Calculated properties

Compound & Symmetry & Case & Method & Energy of formation [eV/atom] & measured \\
\hline
1T-rhodium ditelluride & #164 & - & r2SCAN+D4 & -0.44 & - \\
orthorhombic CuLaBaSe3 & #62 & - & r2SCAN+rVV10 & -1.88 & - \\
PbMg7Hg4Zn4S16 & I-4 & no spin & r2SCANh & -1.05 & - \\
orthorhombic BeB2C2 & #59 & - & r2SCAN+rVV10 & -0.15 & - \\
monoclinic lanthanum cobaltate & #15 & - & HSE06 & -2.46 & LaCoO3 (R-3c): formation enthalpy -1232 kJ/mol (powder, 298.15 K, acid solution calorimetry) \\
YPt8P2 & C2/m & - & r2SCAN & -0.71 & - \\
tetragonal Au4Sc & #87 & - & r2SCAN & -0.58 & formation enthalpy -286.5 kJ/mol (high-temperature direct synthesis calorimetry) \\
tetragonal BiPbPd6 & #123 & - & r2SCAN & -0.27 & - \\
orthorhombic Al3ScN4 & #38 & - & HSE06 & -1.45 & - \\
orthorhombic IrYSi & #62 & - & LDA & -1.12 & - \\
tetragonal TiGe2O6 & #136 & - & r2SCAN & -2.29 & - \\
tetragonal pentatungsten trisilicide & - & - & r2SCAN+rVV10 & -0.17 & formation enthalpy -195 kJ/mol (tetragonal, 298 K) \\